Simulation summary

| Compound | Symmetry | System | Method | Remark | Result | experiment |
|---|---|---|---|---|---|---|
| Mg2CdGeO4 | P4mm | - | rev-vdW-DF2 | - | calculated density 4.779 g/cc; average nearest-neighbor distance ⟨d$_{NN}$⟩ 2.065 angstrom; cell length a 3.887 angstrom; unit cell dimension c 6.845 angstrom; Ge-site bond length averaged over the 4 nearest neighbours 2.114 angstrom | - |
| AlGaF6 | R-3 | +2.25% biaxial strain in the (0001) plane, other dimensions held | PBE+D3 | - | calculated lowest direct bandgap 5.558 eV | - |
| SnGeSe2 | Cmc21 | - | rev-vdW-DF2 | - | calculated density 5.646 g/cc; average nearest-neighbor distance ⟨d$_{NN}$⟩ 2.703 angstrom; cell length a 5.860 angstrom; b-axis length 5.897 angstrom; unit cell dimension c 11.89 angstrom; average distance from the Se site to the atoms in its nearest-neighbour shell 2.725 angstrom | - |
| SnO$_{2}$ | P6$_{2}$22 | - | PBE+D3 | - | volume per atom 22.9 Å^3/atom | SnO2 (P42/mnm): volume = 11.92 Å³/atom (diffraction) |
| Zn$_{4}$PdPt$_{3}$ | Pmm2 | +2.25% (001) biaxial strain | DFT-PBEsol | - | DOS near E$_{F}$ (about ±0.2 eV) 0.228 states/eV per atom; strain-induced change in total energy 6.662 meV atom⁻¹; average in-plane stress (tensile positive) 3.110 GPa | - |
| SnCu$_{2}$Au | P-6m2 | - | DFT-r2SCAN | - | volume per atom 17.6 Å^3/atom | - |
| ordered In$_{0.4}$Ga$_{0.6}$P | C2 | - | SevenNet-l3i5 (machine-learned potential) | without LO-TO splitting | highest Γ-point phonon frequency 325 cm^-1 | - |
| TaZrC$_{2}$ | P4/mmm | - | DFT-PBEsol | without LO-TO splitting | highest Γ-point phonon frequency 633 cm^-1 | - |
| BiAg$_{2}$PS$_{4}$ | C2/m | - | PET-OMat-S+D3(BJ) (machine-learned potential) | without LO-TO splitting | highest Γ-point phonon frequency 283 cm^-1 | - |
| BiGaPd$_{4}$Y$_{4}$ | P4/m | - | PET-OMAD-S (machine-learned potential) | - | volume per atom 21.2 Å^3/atom | - |
| MnSe | R-3m | - | SevenNet-0 (machine-learned potential) | - | volume per atom 20.0 Å^3/atom | MnSe (P63mc): volume = 24.70 Å³/atom (diffraction) |
| Mo$_{2}$VCsO$_{8}$ | P-3m1 | at 8 GPa | DFT (LDA) | - | magnetic moment 0.15 Bohr magnetons per atom | - |
| Bi$_{2}$NiSiO$_{6}$ | R3 | - | PBEsol+U | doubtful: this method may have relaxed the cell to another structure than the given one | hole eff. mass (directional harmonic avg.) 0.684 mₑ | - |
| Pb$_{3}$Ge$_{5}$ | Cm | - | PET-MAD-S 1.6 (machine-learned potential) | - | K$_{0}$ 48 GPa | - |
| Fe$_{6}$ZrGe$_{6}$ | P6/mmm | - | DFT-PBE | - | volume per atom 13.8 Å^3/atom | volume = 13.59 Å³/atom (diffraction) |
| MoWTa$_{2}$Se$_{8}$ | P3m1 | - | PBE+D3(BJ) | - | formation energy from the elements -0.70 eV per atom | - |
| PbHgSTe | R3m | - | DFT (LDA) | - | formation energy from the elements -0.13 eV per atom | - |
| D022 Al$_{3}$V | I4/mmm | +3.6% biaxial strain in (001), no Poisson relaxation | PET-MAD-S 1.6 (machine-learned potential) | - | strain-induced change in total energy 38.24 meV atom⁻¹; average in-plane stress (tensile positive) 10.94 GPa | - |
| CrLiCsO$_{4}$ | F-43m | - | PBE+U | without LO-TO splitting | highest Γ-point phonon frequency 899 cm^-1 | - |
| CuCa$_{2}$O$_{2}$Br$_{2}$ | - | isolated sheet, under an in-plane biaxial strain of +1.6% | DFT-r2SCAN | without LO-TO splitting | highest Γ-point phonon frequency 569 cm^-1 | - |
| Na3ScF2Br4 | I4/mmm, no. 139 | - | PET-MAD-S 1.6 (machine-learned potential) | without LO-TO splitting | highest Γ-point phonon frequency 544 cm^-1 | - |
| Zr$_{3}$S$_{4}$ | Cmmm | - | DFT-PBE | - | volume per atom 19.7 Å^3/atom | - |
| HfBr$_{4}$ | P-43m | - | PET-OMat-S+D3(BJ) (machine-learned potential) | - | volume per atom 37.4 Å^3/atom | - |
| Cu2GaInO4 | P-3m1 | - | MACE-MPA-0 (machine-learned potential) | - | elastic stiffness c44 27.28 GPa | - |